Computed values

Q: What does PBE+U give for the rubidium manganese oxide Rb3Mn8O17 in Cm?
A: The volume per atom is 13.0 A^3/atom.

Task: estimate the DFT-PBE result for Cd4SSeTe2 in Pm (at 0.5 GPa).
Answer: volume per atom 31.4 A^3/atom

Task: estimate the CHGNet 0.3.0 (machine-learned potential) result for K2BaSi4 in Ima2 (+0.75% biaxial strain in the (001) plane) (remark: doubtful: it relaxed to a cell whose proportions differ from the given one's by over 8%).
Answer: volume per atom 30.7 A^3/atom

Task: estimate the DFT-PBEsol result for cubic CsPbF3 (+0.75% axial strain in the [001] direction).
Answer: volume per atom 22.3 A^3/atom
In the lab, unstrained CsPbF3 (Pm-3m) shows a volume of 22.12 Å³/atom (diffraction).